Calculated properties

compound  symmetry  system  method  remark  result  observed
ordered MnSe$_{0.5}$Te$_{0.5}$  P3m1, No. 156  -  DFT (PBEsol)  not the ground state  calculated band gap 0.00 eV  MnSe0.5Te0.5 (alloy, P63mc): band gap = 2.7 eV (film, UV-visible optical transmission)
In$_2$GaAlS$_6$  P$\bar{6}$m2, No. 187  -  DFT (PBEsol)  -  hole effective mass (harmonic mean over directions) 0.795 m_e  -
ordered Sn$_{0.25}$Ge$_{0.375}$Si$_{0.375}$  Cm, No. 8  [001] axis strained uniaxially by +0.8%  DFT (r2SCAN)  -  V/N 24.6 Å³/atom  -
CsCl-type CsAu  Pm$\bar{3}$m, No. 221  -  HSE06@PBE  -  calculated min. direct gap 1.974 eV  -
CdSnO3  C2/m  -  MACE-MPA-0 (machine-learned potential)  -  ΔH$_f$ -1.51 eV per atom  -
GeBi2Se2Te2  -  sheet, -2% uniaxial strain in its plane, at right angles to a shortest lattice vector  DFT (PBE)  -  average distance from each atom to its closest neighbor 2.935 angstrom; thickness between the outermost atoms 10.94 angstrom; shortest Se–X distance (X in the first shell) 2.885 angstrom; d$_{max}$ from Se to its first coordination shell 3.283 angstrom; in-plane lateral strain 0.350 %  -
rock-salt InN  Fm$\bar{3}$m, No. 225  -  DFT (LDA)  -  compression modulus 185 GPa  bulk modulus = 163 GPa (rock-salt, high-pressure phase, zero-pressure value, energy-dispersive XRD)
FePtMn  Imm2  -  DFT (PBE)  not the ground state  theoretical density 12.09 g/cm^3; average distance from each atom to its closest neighbor 2.619 angstrom; lattice parameter a 2.846 angstrom; b lattice parameter 3.311 angstrom; c 8.916 angstrom; mean distance d$_{avg}$ of the 12 nearest atoms from the Mn site 2.730 angstrom  -